DFT results

## orthorhombic CsRbAg2SSe [Amm2, orthorhombic]
HSE results
calculated minimum direct band gap: 2.667 eV

## MoFe2B4 [Immm], -2% biaxial strain in the (001) plane
GGA-PBEsol results
atomic volume: 7.9 A^3/atom
experimental value: unstrained MoFe2B4 (Immm): volume 8.47 Å³/atom (diffraction)